CaNaO$_{4}$P [Pnma]; HSE; calculated E$_{gap}$ 6.58 eV
GeI$_{3}$In [R$\bar{3}$]; r²SCAN+rVV10; magnetic moment per atom 0.00 μB/atom
CuRb$_{2}$TaTe$_{4}$ [Fddd]; r²SCAN+rVV10; bulk elastic modulus 18 GPa
FeHfSb [F$\bar{4}$3m], compare: mixture; LDA against the same mixture relaxed again; LDA energy relative to the mixture of competing phases -14 meV/atom
In$_{2}$Se$_{3}$ [P$\bar{3}$m1]; r²SCAN+rVV10; bulk elastic modulus 35 GPa [observed: In2Se3 (beta' (monoclinic, layered), C2/m): bulk modulus = 41.7 GPa (powder, synchrotron XRD in diamond anvil cell)]
BiLa$_{3}$O (221) surface [Pm$\bar{3}$m]; r²SCAN+rVV10; surface energy σ 0.98 J m⁻²
Bi4TeSe5 [P2/m]; r²SCAN+rVV10; density 7.52 g/cm³; energy relative to competing phases 28 meV/atom; cohesive energy (E$_{coh}$) 3.01 eV atom⁻¹
Ba$_{2}$CuO$_{6}$Ru [P4/mmm]; r²SCAN; largest local moment 1.20 μB; μ_0M_s 0.00 T; absolute spin polarisation at the Fermi level 0.00 %; FM stabilisation energy against the most favourable competing order -80 meV per magnetic atom
AcO$_{9}$Ta$_{3}$ [Pnma]; HSE; calculated smallest valence-to-conduction band separation at the same k-point 4.30 eV
Ir$_{5}$Po$_{2}$Sn$_{4}$ [P$\bar{3}$m1]; r²SCAN; ΔE$_{f}$ -0.19 eV atom⁻¹
Ag$_{13}$N$_{11}$Ta$_{12}$ [P$\bar{6}$m2]; r²SCAN; density 12.83 g/cm³; energy relative to competing phases 60 meV/atom; cohesive energy (E$_{coh}$) 5.93 eV atom⁻¹; electronic DOS g(E$_{F}$) 0.14 per eV per atom
Cu$_{2}$Pt$_{7}$ [P$\bar{3}$1m]; r²SCAN; volume 14.6 Å³/atom